Simulation summary

1. Heusler ScPd2Sn (space group Fm-3m): r2SCAN+rVV10 volume 17.3 Å³/atom; vs measured: volume = 17.19 Å³/atom (diffraction)
2. Ti5TaOs4 (space group P4/mmm): r2SCAN net magnetic moment 0.00 μB/atom
3. MgHgCd2Se4 (space group I-42m), (102) face: r2SCAN+rVV10 surface energy 0.47 J/m2
4. Pd9Si2 (space group Pnma): r2SCAN calculated band gap 0.00 eV